DFT results

We ran SevenNet-l3i5 (machine-learned potential) on CaPt₃Si (I4mm) and found that its volume is 18.0 A^3/atom.

We ran r2SCAN+D3(BJ) on TiSe2 (R-3m) and found that its volume is 22.5 A^3/atom. As measured, TiSe2 (P-3m1) has a volume of 21.80 Å³/atom (diffraction).

We ran DFT (r2SCAN) on Rb₄Hg₂O (C2/m) and found that its volume is 38.9 A^3/atom.

We ran r2SCAN+D4 on GaSiP (Cm) and found that its volume is 20.0 A^3/atom.